Computed values

Crystal, Space group, System, Method, Remark, Result, experimental value
Y2Rh3Si(10-10) surface, P63/mmc, 4.7 Å thick layer, DFT (r2SCAN), -, DOS within ~0.2 eV of EF 0.824 states/eV per atom, -
LiSr3TaO6, R-3c, "neutral Li on the Ta site, periodic cell with 44 atoms", DD-RSH-CAM, -, computed HOMO-LUMO gap 3.707 eV; cell spin magnetic moment 4 μ_B; maximum spin magnetic moment on a single atom 0.663 μ_B, -
Ba4RhO6, I4/mmm, "Sr at the Ba position (6-fold site), 1 in every 12 substituted", hybrid DFT (HSE06), -, DOS within ~0.4 eV of EF 0.271 states/eV per atom, -
Y5IrRhO12, C2, -, DFT (PBEsol), -, volume 13 Å^3/atom, -
In3Ga2As2Sb3(11-20) surface, R3m, 4.4 Å thick layer, PET-OMat-S (machine-learned potential), -, E_surf 0.3 J/m2, -
Ni2ZnSn3Pb, Cm, -, HISS, -, DOS within ~0.4 eV of EF 0.291 states/eV per atom; mixing enthalpy with respect to R-3m Ni2ZnSn4 and R-3m Ni2ZnPb4 12.44 meV per atom, -
BaSrCrO4(100) surface, P21/m, 11.1 Å thick layer, HSEsol, -, computed band gap 2.6 eV, -
Ta3NbV2C3, Cm, -, r2SCAN+SOC, -, DOS within ~0.4 eV of EF 0.374 states/eV per atom, -
hafnium digermanide(0001) surface, P6222, 11.6 Å thick layer, hybrid DFT (HSE06), -, computed band gap 0.0 eV, "bulk HfGe2 (Cmcm): band gap = 0 eV (a metal, no gap)"
CdI2-type SiS2, P-3m1, "Mo substituting for Si, 1 in 9", DFT (LDA), doubtful, computed largest energy gap near the Fermi level 0.716 eV, -
Sr3Mg2, P4/mbm, "K at the Sr position (14-fold site), 1 in every 24 substituted", MS1, -, DOS within ~0.4 eV of EF 1.014 states/eV per atom, -
LiMgRh2Zn2, P1, -, DFT (r2SCAN), -, formation energy from the elements -0.4 eV atom⁻¹, -
Au3In2Bi2, C2/m, -, hybrid DFT (HSE06), -, DOS within ~0.2 eV of EF 0.340 states/eV per atom, -
Ga3AlN4, Pmm2, "C substituting for N (next to 1 Al and 3 Ga), 1 in 16", hybrid DFT (HSE06), -, computed largest energy gap near the Fermi level 1.925 eV; computed HOMO-LUMO gap 0.893 eV; cell spin magnetic moment 1 μ_B; maximum spin magnetic moment on a single atom 0.434 μ_B, "Ga3AlN4 (alloy, P63mc): band gap = 3.95 eV (film, 106 nm, 300 K, spectroscopic ellipsometry)"
Ru4Co, -, "(0001) thin film, thickness ≈ 11 Å, indexed as {111} in the underlying cubic cell", DFT (LDA), -, DOS within ~0.2 eV of EF 1.408 states/eV per atom; electron spin polarization in an energy window around EF -1.39 %; maximum spin magnetic moment on a single atom 0.775 μ_B, -
strontium gallate, I-42d, "neutral vacant Sr site, periodic cell with 28 atoms", DFT (LDA), -, cell spin magnetic moment 1.999 μ_B; maximum spin magnetic moment on a single atom 0.159 μ_B, -